Computed values

NiZnAsBr (P21/m) / r²SCAN+rVV10 / net magnetization 0.00 μB per atom
CaTh2Sc (Fm-3m) / r2SCAN / formation energy 0.25 eV per atom
HfAlC (P3) / r2SCAN / formation energy -0.69 eV per atom
PtAgC (platinum silver carbide) (P3m1, trigonal) / r2SCAN / net magnetization 0.00 μB per atom
Ta2MnB4 (Immm), (017) surface / r2SCAN / surface formation energy 3.07 J m⁻²
ZnCoO2 (P3m1) / r²SCAN+U / volume 11.9 Å3/atom
LaHfO (lanthanum hafnium oxide) (Pmma, orthorhombic) / r²SCAN+rVV10 / mass per unit volume 9.87 g/cm³ / energy relative to competing phases 20 meV/atom / cohesive energy (E_coh) 6.66 eV per atom / total density of states (TDOS) at EF 0.52 per eV per atom
FeNb2O3 (P4/mmm) / r2SCAN / mass per unit volume 6.78 g/cm³ / energy relative to competing phases 220 meV/atom / cohesive energy (E_coh) 6.28 eV per atom / total density of states (TDOS) at EF 0.29 per eV per atom
Cs2AgErBr6 (Fm-3m) / HSE06 under pressure (with r²SCAN's cells and pressures) (remark: 4f levels left out) / change in the lowest direct HSE06 energy gap per unit volumetric strain -4.86 eV
FeCrTi2Si2O10 (C2, monoclinic) / r²SCAN+U / maximum altermagnetic spin splitting 0.45 eV / average AM spin splitting 0.174 eV / stabilization energy of the best altermagnetic state over the best non-altermagnetic state 0.9 meV per magnetic atom
ZnTe (zinc telluride) (P4/nmm, tetragonal) / r²SCAN+rVV10 / elastic shear modulus 14.6 GPa / tensile modulus 36 GPa; vs experimental value: ZnTe (F-43m): shear modulus 23.4 GPa, Young's modulus 61.1 GPa
Co3NiAlSi3 (cobalt nickel aluminum silicide) (R3, rhombohedral), (2-1-13) surface plane, spin-restricted / r2SCAN / surface formation energy 2.15 J m⁻²